Q: What does LDA (VWN) give for Ir3PtAl4 [Pmmm]?
A: The theoretical band-gap energy is 0.00 eV.

Q: What does rMS-RPBEl give for cubic KTaO3?
A: The theoretical band-gap energy is 2.26 eV.
When KTaO3 (Pm-3m) is measured, the band gap is 3.6 eV (powder, diffuse reflectance absorption spectroscopy).

Task: estimate the r2SCAN+D3(BJ) result for MgGeP2 [#122] (+2.4% axial strain in the [001] direction).
Answer: strain energy E_s 1.764 meV/atom and tension-positive uniaxial stress 1.127 GPa

Q: What does DFT-PBEsol give for MgSc2Rh [P4mm] (at 6 GPa)?
A: The mean atomic volume is 18.1 Å³/atom.

Task: estimate the DFT (LDA) result for Zr2As [#139] (P = 16 GPa).
Answer: mean atomic volume 17.1 Å³/atom

Task: estimate the r2SCAN+rVV10 result for InGaSTe [#164].
Answer: theoretical band-gap energy 0.18 eV

Q: What does DFT-r2SCAN give for BaRhGa [#129] (cell parameters taken from SrRhGa)?
A: The average DOS within approximately ±0.2 eV of the Fermi level is 0.325 states/eV per atom.

Q: What does B3PW91 give for rock-salt ZnO?
A: The theoretical band-gap energy is 2.99 eV.
Measurements on ZnO (P63mc) find a band gap of 3.3 eV (298 K).

Task: estimate the rVV10 result for In2AsPSe8 [#1].
Answer: enthalpy of formation -0.16 eV per atom

Q: What does DFT-r2SCAN give for Ga3Al2AsSb4 [Imm2]?
A: The enthalpy of formation is -0.28 eV per atom.

Q: What does DFT-r2SCAN give for 2H-GaAs?
A: The lattice constant a is 3.993 Å, the cell parameter along the c axis is 6.589 Å, the volumetric mass density is 5.279 g/cm^3, the nearest-neighbor distance averaged over all atoms is 2.451 Å, the shortest As–neighbor distance in the first coordination shell is 2.451 Å and the longest As–neighbour distance in the first coordination sphere is 2.463 Å.
In the lab, it shows a = 3.989, c = 6.564 Å (powder). In the lab, GaAs (cubic, F-43m) shows a density of 5307 kg/m³ (single crystal).

Q: What does DFT-PBEsol give for Cd2MgSeTe2 [#5]?
A: The transverse sound velocity v_t of the polycrystalline aggregate is 1.769 km/s and the Debye temperature from elastic constants is 196.7 K.

Q: What does PET-OMAD-S (machine-learned potential) give for BaRu2AsP [#107]?
A: The elastic stiffness constant C44 is 37.38 GPa, the Hill-averaged Poisson ratio is 0.267, the longitudinal acoustic velocity (polycrystalline average) is 4.443 km/s, the transverse sound velocity v_t of the polycrystalline aggregate is 2.503 km/s and the Debye temperature from elastic constants is 305.4 K.

Task: estimate the PET-MAD-S 1.6 (machine-learned potential) result for HgSn2ZnTe4 [C2/m].
Answer: Hill-averaged shear modulus G_H 15.28 GPa, Hill Young's modulus E_H 41.06 GPa, Hill-averaged Poisson ratio 0.343, longitudinal acoustic velocity (polycrystalline average) 2.967 km/s, transverse sound velocity v_t of the polycrystalline aggregate 1.449 km/s and Debye temperature from elastic constants 157.9 K

Task: estimate the LAK result for Ca2FeWO6 [Fm-3m] (remark: doubtful: the run may have ended in a false, metastable or unconverged electronic or spin state).
Answer: average DOS within approximately ±0.2 eV of the Fermi level 0.565 states/eV per atom, near-E_F spin polarization -33.01 % and max. atomic spin moment m_s 1.715 μ_B

Task: estimate the DFT-r2SCAN result for Ga7P4N3 [#160].
Answer: enthalpy of formation -0.30 eV per atom